Compound; Space group; Case; Theory; Remark; Result; observed
Bi12RhTa2ReO28; P1; (11-2) surface; r2SCAN; may be polar; surface energy 0.6 J/m2; -
Bi3ScTa12O36; Pm; (10-1) surface; r2SCAN; -; surface energy 0.8 J/m2; -
Zr; P63/mmc, #194; -; r2SCAN; -; "shear modulus 28 GPa; Young's modulus 75 GPa"; "Zr (hcp, P63/mmc): Young's modulus 94.5 GPa (average); Zr (α (hcp), P63/mmc): shear modulus 36 GPa"
Ba2 S3 Zn1; Pnma, #62; -; r2SCAN; -; volume 27 Å³/atom; volume 26.74 Å³/atom (diffraction)
Cl1 H1 S4 Zn4; Pmn21, #31; -; HSE06+D3; -; "calculated least direct gap 3.27 eV; density 3.70 g/cm³; energy above competing phases 12 meV/atom"; -
Ba1 O2 Rb2; P212121, #19; fluorine at the oxygen position; derived from HSE06+D3, and from a hydrogen-like model (on r²SCAN's band mass), and from the study of a defect (r²SCAN, against HSE06's band edges); -; formation energy of the ionised donor at the conduction-band bottom 1.84 eV; -
Ag2 Ca1 O4; C2/c, #15; -; HSE06; -; calculated band gap 2.3 eV; -
Nb1 O4 Tl1; P2/c, #13; -; HSE06; -; calculated band gap 3.6 eV; -
SbO2(OH)·H2O; Pc, #7; -; r²SCAN+D4; -; "density 4.45 g/cm³; energy above competing phases 17 meV/atom"; -
Nb5 O13 Rb1; Immm, #71; -; r2SCAN; -; calculated least direct gap 3.24 eV; -
Nb7V8AsO32; P1; -; r²SCAN+U; -; density 5.31 g/cm³; -
Pd5Cu2Ge; Pbam; -; r2SCAN; -; net moment 0.0 μB/atom; -